Computed values

rocksalt BiY [Fm3̄m, cubic] was studied in PBE, where its lattice parameter along the a axis equals 6.330 Å, its density ρ equals 7.801 g/cm^3 and its mean NN distance equals 3.165 Å. Experiment gives it a = 6.261 Å. Within PBE, paraelectric NbLiO₃ (under 3 GPa) is found to have a calculated energy band gap of 2.53 eV. As measured, NbLiO3 (R3c) at ambient pressure has an optical gap of 3.7 eV (single crystal). Pb₄V₄O₁₃ [P1, triclinic] was studied in PBE+U, where its net spin moment equals 0.00 μB per atom. Within PBEsol, GaYN₂ [P3m1, trigonal] ((0001) in-plane biaxial strain of +2.4%) is found to have a strain energy of 7.315 meV atom⁻¹ and an avg. in-plane stress (+ = tension) of 3.224 GPa. Within HSE06@PBE, gamma-GaSe [R3m, rhombohedral] ((0001) in-plane biaxial strain of +2%) is found to have a calculated minimum direct band gap of 1.107 eV. In experiments on unstrained GaSe (R3m), the band gap is 2.0 eV. Ru₄GeSi₃ [R3, rhombohedral] was studied in r²SCAN (remark: without LO-TO splitting), where its highest optical phonon frequency at Γ equals 436 cm⁻¹. Within PBE, MoTiHf₂Si₄ [Pmmm, orthorhombic] (under 6 GPa) (remark: doubtful) is found to have a density of electronic states g(E) within roughly 0.2 eV on either side of the Fermi level of 0.574 states/eV per atom. Within PBE, AlIn₂ScO₆ [Cm, monoclinic] is found to have a V/N of 12.2 Å3/atom. FeRuBi₂O₆ [C2/m, monoclinic] was studied in SCAN (remark: doubtful: it includes the strain energy of another functional's geometry), where its heat of formation equals -1.10 eV atom⁻¹. ZnCd₂S₂Se [Imm2, orthorhombic] (uniaxially strained by -2.4% along [010]) was studied in HSE06@PBE, where its calculated minimum direct band gap equals 2.061 eV. Within PET-OMat-S (machine-learned potential), CGeSi10 [Cm] is found to have a B0 of 91 GPa. Within HSE06@PBE, Hf₃SnO₈ [P3m1, trigonal] ((101̄0) in-plane biaxial strain of -1%) is found to have a calculated minimum direct band gap of 5.561 eV.